Computed values

Calculations on Cr₂N₂NbW (space group P4/nmm) ((100) biaxial strain, ε = -0.75%) with PBE yield a volume of 10.9 Å³/atom. Calculations on cubic SrTiO3 (space group Pm-3m) (at 6 GPa) with PBE (remark: doubtful) yield a hole effective mass mh* harmonically averaged over directions of 1.095 m₀. Calculations on C₂Na₂Pd (space group P3̄m1) with HSE06@PBE yield a calculated minimum direct band gap of 1.829 eV. In experiments on C2Na2Pd (P-3m1), the smallest direct gap is 2.09 eV (powder, diffuse reflectance). Calculations on Cu₃Se₂Te (space group P3m1) ((0001) in-plane biaxial strain of +2%, no out-of-plane cell relaxation) with PBEsol yield a DOS within ~0.4 eV of EF of 0.353 states/eV per atom, a ΔE vs. the undeformed cell of 7.357 meV/atom and an average of the two in-plane principal stresses (tension taken as positive) of 2.886 GPa. Calculations on YAlO3 (space group R-3c) (+0.5% biaxial strain in the (0001) plane) with PBEsol yield a lattice parameter along the a axis of 5.283 Å, a c of 12.56 Å, a crystal density of 5.377 g/cm^3, an avg. NN distance rNN of 1.962 Å, a min. Al–1NN distance of 1.894 Å and a longest Al bond length in the first coordination shell of 1.894 Å. Experimentally, YAlO3 (orthorhombic, Pnma) has a density of 5.35 g/cm³ (single crystal, undoped). With PBE, we obtain for Pt2GeSi (space group Pmn21) (+0.5% biaxial strain in the (010) plane) a longest Ge bond length in the first coordination shell of 2.996 Å and an out-of-plane strain ε⊥ for the (010) orientation of -0.576 %. Calculations on ordered Mg₀.₅Cd₀.₅S (space group P3m1) with PBEsol+D3 yield a calculated band gap Eg of 1.72 eV. Calculations on CuGe₃Te₄ (space group Cmmm) (under 8 GPa) with PET-MAD-S 1.6 (machine-learned potential) yield a volume of 22.1 Å³/atom. With PBE, we obtain for Au₃Co₃O₈ (space group R32) (remark: doubtful) a volume of 12.3 Å³/atom. Calculations on CN₂Zr₃ (space group P3̄m1) ((0001) biaxial strain, ε = -1%) with PBE yield a DOS within ~0.2 eV of EF of 0.296 states/eV per atom. Calculations on ordered Mg₀.₂Cd₀.₂Zn₀.₆S (space group R3m) with MACE-MPA-0+D3(BJ) (machine-learned potential) yield a lowest optical phonon frequency at Γ (imaginary shown as negative) of 33.52 cm-1. Calculations on ordered Hf₀.₇₅Zr₀.₂₅SiS (space group I4mm) ((100) biaxial strain, ε = +0.8%) with PBE yield a c of 16.37 Å, a crystal density of 7.025 g/cm^3, an avg. NN distance rNN of 2.598 Å, a min. S–1NN distance of 2.649 Å, a longest S bond length in the first coordination shell of 3.211 Å and an out-of-plane strain ε⊥ for the (100) orientation of -0.338 %. With PET-OMat-S+D3(BJ) (machine-learned potential), we obtain for LiICl2 (space group R-3m) (at 1.5 GPa) a volume of 27.4 Å³/atom. With PBE, we obtain for O₃SrZr (space group P4mm) (under 6 GPa) a lattice parameter along the a axis of 4.115 Å, a c of 4.154 Å, a crystal density of 5.356 g/cm^3, an avg. NN distance rNN of 2.176 Å, a min. O–1NN distance of 2.016 Å and a longest O bond length in the first coordination shell of 2.138 Å. As measured, O3SrZr (Pnma) at ambient pressure has a density of 5.48 g/cm³. Calculations on ordered InP₀.₆As₀.₄ (space group I4̄m2) with r2SCAN yield a volume of 26.8 Å³/atom. With r2SCAN, we obtain for IrCo2Ni (space group P-6m2) (remark: doubtful: it includes the strain energy of another functional's geometry) a formation energy of 0.05 eV per atom. Calculations on Ti3HfO8 (space group Pm) with PET-OMAD-S (machine-learned potential) yield a volume of 17.4 Å³/atom. Calculations on HfSi (space group Cmcm) with PBE yield a formation energy of -0.44 eV per atom. Experimentally, HfSi (Pnma) has a formation enthalpy of -34 kcal/mol (298 K, listed as formation energy). Calculations on SeY (space group Fm3̄m) (constrained to the YS lattice) with LDA yield a DOS at EF of 0.414 states/eV per atom and a mean carrier speed at the Fermi energy of 9.830 10⁵ m/s. With r2SCAN, we obtain for CaNb₂O₆ (space group P4₂/mnm) ((001) biaxial strain, ε = -2.4%) a lattice parameter along the a axis of 4.755 Å, a c of 9.732 Å, a crystal density of 4.858 g/cm^3, an avg. NN distance rNN of 1.988 Å, a min. Nb–1NN distance of 1.954 Å and a longest Nb bond length in the first coordination shell of 2.002 Å. As measured, CaNb2O6 (fersmite, Pbcn) has a density of 4.79 g/cm³ (natural mineral, about 6 wt% rare-earth oxides and 2 wt% TiO2). Calculations on GaNi₆Si₂ (space group P6̄2m) with PET-OMat-S (machine-learned potential) yield an isotropic shear modulus μ (Hill approximation) of 74.95 GPa, an isotropic Young's modulus in the Voigt–Reuss–Hill (VRH) scheme of 198.3 GPa, a C11 of 307.6 GPa, a C12 of 152.9 GPa, a C13 of 146.7 GPa and a C33 of 209.8 GPa. With PBEsol, we obtain for Ge₂Hf₃O₁₂Si (space group P2) (remark: doubtful: it includes the strain energy of another functional's geometry) a formation energy of -2.57 eV per atom. With PBEsol, we obtain for Sc2Ni2SnS (space group R3m) (+2% biaxial strain in the (0001) plane) an out-of-plane strain ε⊥ for the (0001) orientation of -1.240 %. With SevenNet-l3i5 (machine-learned potential), we obtain for O₆SSeSr₂ (space group Pm) an isotropic shear modulus μ (Hill approximation) of 22.09 GPa, an isotropic Young's modulus in the Voigt–Reuss–Hill (VRH) scheme of 56.68 GPa, a VRH Poisson's ratio of 0.283, a polycrystalline longitudinal elastic wave velocity vl of 4.218 km s⁻¹, a polycrystalline shear wave velocity of 2.320 km s⁻¹ and a Debye temperature from elastic constants of 309.0 K.